DFT results

At the PET-MAD-S 1.6 (machine-learned potential) level, Rb4PF in P-6m2, #187 shows a mean atomic volume of 33.3 A^3/atom.
At the SevenNet-0 (machine-learned potential) level, Sr2PbRuO6 in P4/mmm, #123 shows a mean atomic volume of 14.6 A^3/atom.
According to HSE06 hybrid DFT, Cd2SSe in P-4m2 has a calculated bandgap energy of 1.68 eV.
According to DFT (PBE), MgCd2PAs in P3m1, #156 (+3.6% uniaxial strain along [11-20], other dimensions held) has an elastic strain energy of 7.217 meV per atom and a uniaxial stress σ (positive in tension) of 2.803 GPa.
According to DFT (PBE), ordered Sn0.25Ge0.75Te in Cmmm, #65 has a mean atomic volume of 28.4 A^3/atom.
At the DFT (PBEsol) level, ordered AlAs0.5Sb0.5 in P-4m2, #115 (-1% uniaxial strain along [110]) shows a mean atomic volume of 25.8 A^3/atom.
According to DFT (PBE), FeCoPtNi5 in P4/mmm (-1.2% uniaxial strain along [110]) has a mean strain normal to the load axis of 0.341 %.
According to RPBE, a free-standing 2D crystal of ZrSnSe4 has a density of electronic states g(E) within roughly 0.2 eV on either side of the Fermi level of 0.188 states/eV per atom.
According to r2SCAN meta-GGA, Fe5Pt3Ni2 in P2/m, #10 has a density of electronic states g(E) within roughly 0.2 eV on either side of the Fermi level of 0.503 states/eV per atom, a degree of spin polarisation around EF of -45.42 % and a largest single-site spin moment (m_max) of 3.042 μB.
According to PET-OMat-S+D3(BJ) (machine-learned potential), a free-standing 2D crystal of ordered GaTe0.5Se0.5 (+3% uniaxial strain along a shortest lattice vector) has a lowest zone-center optical phonon frequency (negative if imaginary) of 45.29 1/cm.
According to r2SCAN meta-GGA, RbNb2O5 in Cmmm (-2.25% biaxial strain in the (001) plane) has a density of electronic states g(E) within roughly 0.2 eV on either side of the Fermi level of 0.188 states/eV per atom and a mean in-plane normal stress in the tension-positive convention of -11.46 GPa.
As measured, NiWO4 (monoclinic wolframite, P2/c) has a = 4.599, b = 5.664 Å (300 K, powder XRD, on the paper's own axes). At the DFT (PBEsol) level, nickel tungstate (NiWO4) in P2/c, #13 (-1.5% uniaxial strain along [001]) shows an a of 4.554 angstrom, a unit cell dimension b of 5.652 angstrom, a c-axis length of 4.820 angstrom, a volumetric mass density of 8.206 g/cm³, a mean distance to the closest neighbouring atom of 1.872 angstrom and a shortest bond length from W to its first coordination sphere of 1.810 angstrom.